DFT results

Crystal, Symmetry, Functional, Result, expt.
K3BAs2, C2/c, r2SCAN+rVV10, volume 31.6 Å³ per atom, -
tetragonal WOI4, I4/m, r2SCAN+D4, density 6.21 g/cm³; energy above competing phases -2 meV/atom; states at Fermi level 0.11 per eV per atom, -
monoclinic SnP2S6, C2, r2SCAN+rVV10, density 2.85 g/cm³; cohesive energy 3.57 eV/atom, -
orthorhombic BiKSe2, Fdd2, "at 0 K, r2SCAN+rVV10", largest clamped Pockels coefficient r 27.39 pm/V; largest clamped n³r 514.3 pm/V; clamped n³r over the permittivity along the field in the best direction 40.00 pm/V, -
monoclinic WVNaO6, Cc, r2SCAN, volume 14.3 Å³ per atom, -
hexagonal Ga2CaN2, P63/mmc, HSE06, computed least direct gap 2.41 eV; density 5.22 g/cm³, -
Ba2H3Br, P-3m1, "r2SCAN, at 300 K with vibrations", volume at 300 K with vibrations by r2SCAN 22.63 Å³ per atom, volume = 21.56 Å³/atom (diffraction)
orthorhombic Al4NiYb, Cmcm, "phonons alone in PBEsol, at 300 K", mean free path of electrons at 300 K 17.1 nm, -
LaIr2Ge2, P4/nmm, "PBEsol, fully quasi-harmonic", mean linear thermal expansion at 300 K in the full quasi-harmonic approximation by PBEsol 8.4 10⁻⁶/K, -
rhombohedral Zn4AgTe4Br, R3m, DD-r2SCANH with spin-orbit coupling, excess of the least direct gap over the band gap by DD-r2SCANH 0.00 eV, -
monoclinic LiSi6As3, C2/m, r2SCAN, density 3.09 g/cm³; energy above competing phases 79 meV/atom; cohesive energy 3.93 eV/atom; states at Fermi level 0.08 per eV per atom, -
tetragonal Au2Ra3, P4/mbm, anisotropic Eliashberg theory in PBEsol, superconducting temperature by anisotropic Eliashberg theory 0.0 K, -